Calculated properties

When a random substitutional alloy of HfZrC (Hf fraction 0.5) in Fm-3m, #225 is calculated with r2SCAN meta-GGA, the V/N is 13 Å^3/atom.

We ran r2SCAN meta-GGA on Ca19In8N7 (calcium indium nitride) in Fm-3m, #225 and found that its V/N is 23 Å^3/atom.

When a random substitutional alloy of B0.967Cr0.033As in F-43m, #216 is calculated with r2SCAN meta-GGA, the V/N is 14 Å^3/atom.

We ran r²SCAN+rVV10 on a random alloy of Sn0.938Mn0.062S in Pnma and found that its V/N is 24 Å^3/atom.

We ran r2SCAN meta-GGA on the Ca-Ag-In compound CaAg9In2 in R-3m, #166 and found that its V/N is 20 Å^3/atom.

We ran r2SCAN meta-GGA on a random substitutional alloy of Nb0.5Mo0.5Pt in Pmma, #51 and found that its V/N is 16 Å^3/atom.

When a random substitutional alloy of Cu2Zn0.25Fe0.75SiS4 in Pmn21, #31 is calculated with r2SCAN meta-GGA, the V/N is 18 Å^3/atom.

We ran r²SCAN+rVV10 on BiSiTe3 in P-31m, #162 and found that its V/N is 34 Å^3/atom.

When a random alloy of Zr0.625Ru0.375O2 in Pbcn is calculated with r2SCAN meta-GGA, the V/N is 12 Å^3/atom.

We ran r2SCAN meta-GGA on LaBi3Mn4O12 (lanthanum bismuth manganese oxide) in Pm, #6 and found that its V/N is 12 Å^3/atom.

When a random substitutional alloy of NiW0.75Mo0.25O4 in P2/c, #13 is calculated with r²SCAN+U, the V/N is 11 Å^3/atom.

We ran r²SCAN+rVV10 on BiBrCl4 in C2/c, #15 and found that its V/N is 32 Å^3/atom.

We ran r2SCAN meta-GGA on the Ba-Cu-Ga compound BaCuGa2 in Cmcm, #63 and found that its V/N is 23 Å^3/atom.

We ran r²SCAN+U on inverse spinel NiGa2O4 in Imma, #74 and found that its V/N is 10 Å^3/atom.

When a random substitutional alloy of ScNb0.35Ta0.65O4 in P2/c, #13 is calculated with r2SCAN meta-GGA, the V/N is 12 Å^3/atom.

In the lab, SiP (Cmc21) shows a volume of 20.64 Å³/atom (293 K, diffraction). When SiP in P-3m1, #164 is calculated with r²SCAN+rVV10, the V/N is 21 Å^3/atom.

When a random substitutional alloy of Zn(V0.25Fe0.75)2O4 in Fd-3m, #227 is calculated with r²SCAN+U, the V/N is 11 Å^3/atom.

We ran r²SCAN+rVV10 on PbSnTe2 (lead tin telluride) in P4/mmm, #123 and found that its V/N is 33 Å^3/atom.

We ran r2SCAN meta-GGA on ordered ZnTe0.2Se0.8 in I-4m2, #119 and found that its V/N is 24 Å^3/atom.

When a random substitutional alloy of CuGa0.233Rh0.767O2 in R-3m, #166 is calculated with r2SCAN meta-GGA, the V/N is 12 Å^3/atom.

When Zr2N2Se in P63/mmc, #194 is calculated with r2SCAN meta-GGA, the V/N is 15 Å^3/atom.

When a random substitutional alloy of Ag0.1Cu0.9AlO2 in R-3m, #166 is calculated with r2SCAN meta-GGA, the V/N is 10 Å^3/atom.

We ran r2SCAN meta-GGA on a random substitutional alloy of La2MgRh0.5Ti0.5O6 in P21/c, #14 and found that its V/N is 12 Å^3/atom.

We ran r2SCAN meta-GGA on a random substitutional alloy of SrRhIr in Fd-3m, #227 and found that its V/N is 19 Å^3/atom.

When MgGa2V3O8 in C2/m is calculated with r²SCAN+U, the V/N is 10 Å^3/atom.

When a random substitutional alloy of Mg0.9Zn0.1SiAs2 in I-42d, #122 is calculated with r2SCAN meta-GGA, the V/N is 23 Å^3/atom.

When a random substitutional alloy of Ag2Zn0.25Fe0.75SiS4 in Pc, #7 is calculated with r2SCAN meta-GGA, the V/N is 21 Å^3/atom.

When BaMnB2O5 in P21/c, #14 is calculated with r²SCAN+U, the V/N is 13 Å^3/atom.

When BaSnS2 (P21/c) is measured, the volume is 28.57 Å³/atom (diffraction). When BaSnS2 (barium tin sulfide) in P21/c, #14 is calculated with r²SCAN+rVV10, the V/N is 29 Å^3/atom.

When a random alloy of Sc0.375Y0.625AlO3 in Pnma is calculated with r2SCAN meta-GGA, the V/N is 10 Å^3/atom.

When Zn3(TeO3)2Cl2 in C2/m is calculated with r²SCAN+rVV10, the V/N is 17 Å^3/atom.

In the lab, C8H7CdFO6 (P-1) shows a volume of 10.26 Å³/atom (294 K, diffraction). When C8H7CdFO6 in P-1, #2 is calculated with r²SCAN+rVV10, the V/N is 10 Å^3/atom.